{"compound": "Ta3C", "space_group": "Cmcm", "method": "PET-OMat-S (machine-learned potential)", "shear modulus (Hill average) [GPa]": 49.07, "Young's modulus (Hill average) [GPa]": 137.6, "Poisson's ratio (Hill average)": 0.402, "longitudinal speed of sound in a polycrystal [km/s]": 4.359, "transverse speed of sound in a polycrystal [km/s]": 1.763, "elastic Debye temperature [K]": 243.2}
{"compound": "orthorhombic Co1 Ta1 Ti1", "space_group": "#69", "system": "+4.5% equibiaxial strain in (010), other strain components zero", "method": "PBEsol", "density of states within about 0.2 eV of the Fermi level [states/eV per atom]": 1.278, "energy relative to the unstrained cell [meV/atom]": 71.67, "mean in-plane stress, positive in tension [GPa]": 16.04}
{"compound": "BaPt2Ge", "space_group": "P63/mmc", "method": "HSE06", "density of states within about 0.2 eV of the Fermi level [states/eV per atom]": 0.409}
{"compound": "monoclinic H2 Na2 Te1", "space_group": "#15", "method": "PET-OMat-S (machine-learned potential)", "shear modulus (Hill average) [GPa]": 7.21, "Young's modulus (Hill average) [GPa]": 19.04, "Poisson's ratio (Hill average)": 0.320, "longitudinal speed of sound in a polycrystal [km/s]": 3.100, "transverse speed of sound in a polycrystal [km/s]": 1.596, "elastic Debye temperature [K]": 194.1}
{"compound": "Sc2AlBN4", "space_group": "Pm", "method": "PBEsol", "volume [Å³/atom]": 10.1}
{"compound": "tetragonal ordered NbW0.8Mo0.2", "space_group": "#123", "method": "SevenNet-l3i5 (machine-learned potential)", "lowest optical phonon at the zone centre (negative if imaginary) [cm⁻¹]": 42.74}
{"compound": "cotunnite-type stannous chloride", "space_group": "#62", "system": "initial structure: P21/c", "method": "vdW-DF-cx", "volume [Å³/atom]": 24.5, "measured": "volume = 26.49 Å³/atom (diffraction)"}
{"compound": "tetragonal Co1 Hg1 Ni2", "space_group": "#123", "method": "LDA", "net moment [μB/atom]": 0.63}
{"compound": "tetragonal As2 In4 N1 P1", "space_group": "#115", "method": "r2SCAN", "lattice constant a [Å]": 4.098, "lattice constant c [Å]": 11.45, "density [g/cm³]": 5.647, "mean distance to the nearest neighbour [Å]": 2.462}
{"compound": "tetragonal Ag2 Cu1 Fe1 O8 Sb2", "space_group": "#81", "method": "HSE06", "remark": "doubtful: it relaxed to a cell whose proportions differ from the given one's by over 8%", "largest spin moment on one atom [μB]": 3.543}
{"compound": "ZrGeO4", "space_group": "I41/a", "system": "-1.5% biaxial strain in the (001) plane", "method": "LDA", "remark": "doubtful", "hole mass (harmonic mean over directions) [m_e]": 1.465}
{"compound": "monoclinic ordered HgSnS0.5Te1.25Se0.25", "space_group": "#10", "method": "r2SCAN", "volume [Å³/atom]": 27.5}
{"compound": "PbCl2-type calcium fluoride", "method": "evGW@r2SCAN", "computed band gap [eV]": 12.68, "measured": "CaF2 (Fm-3m): band gap = 12.6 eV"}
{"compound": "rock-salt RbF", "space_group": "Fm-3m", "system": "+2% uniaxial strain along [001], other dimensions held", "method": "r2SCAN", "remark": "doubtful", "hole mass (harmonic mean over directions) [m_e]": 2.873}
{"compound": "trigonal S2 Se2 Te2 Zr3", "space_group": "#164", "method": "BEEF-vdW", "volume [Å³/atom]": 28.4}
{"compound": "monoclinic Co1 Cr6 Mo2 Nb2 Ni1", "space_group": "#10", "method": "r2SCAN", "mean distance from the Mo site to its 16 nearest neighbours [Å]": 2.830}
{"compound": "orthorhombic cobalt metagermanate", "space_group": "#63", "method": "r2SCAN", "remark": "not the ground state", "net moment [μB/atom]": 0.60}
{"compound": "monoclinic ordered HgS0.6Se0.4", "space_group": "#8", "system": "under uniaxial strain of +0.8% in the [010] direction", "method": "r2SCAN", "lattice constant a [Å]": 14.16, "lattice constant b [Å]": 4.306, "lattice constant c [Å]": 10.44, "density [g/cm³]": 7.571, "mean distance to the nearest neighbour [Å]": 2.589, "shortest distance from Hg to its first shell of neighbours [Å]": 2.564}
{"compound": "EuPd5", "space_group": "P6/mmm", "system": "+1% biaxial strain in the (0001) plane, other dimensions held", "method": "PBEsol", "density of states within about 0.2 eV of the Fermi level [states/eV per atom]": 2.729, "spin polarisation near the Fermi level [%]": 67.18, "largest spin moment on one atom [μB]": 6.412, "energy relative to the unstrained cell [meV/atom]": 3.089, "mean in-plane stress, positive in tension [GPa]": 2.895}
{"compound": "tetragonal Ca1 Co2 Pb2", "space_group": "#139", "method": "PET-OMat-S (machine-learned potential)", "energy of formation [eV/atom]": 0.15}
{"compound": "Pb3Hf2S7", "space_group": "I4/mmm", "method": "PBEsol", "hole mass (harmonic mean over directions) [m_e]": 0.855}
{"compound": "Hf5Au", "space_group": "C2/m", "method": "HSE06", "density of states within about 0.2 eV of the Fermi level [states/eV per atom]": 0.904}
{"compound": "monoclinic Cr1 O6 Pd2", "space_group": "#12", "system": "(110)-layered antiferromagnetic order", "method": "r2SCAN+rVV10", "net moment [μB/atom]": 0.00}
{"compound": "LuTaS4", "space_group": "P2/m", "method": "r2SCAN+D3(BJ)", "shear modulus (Hill average) [GPa]": 27.16, "Young's modulus (Hill average) [GPa]": 65.69, "Poisson's ratio (Hill average)": 0.209}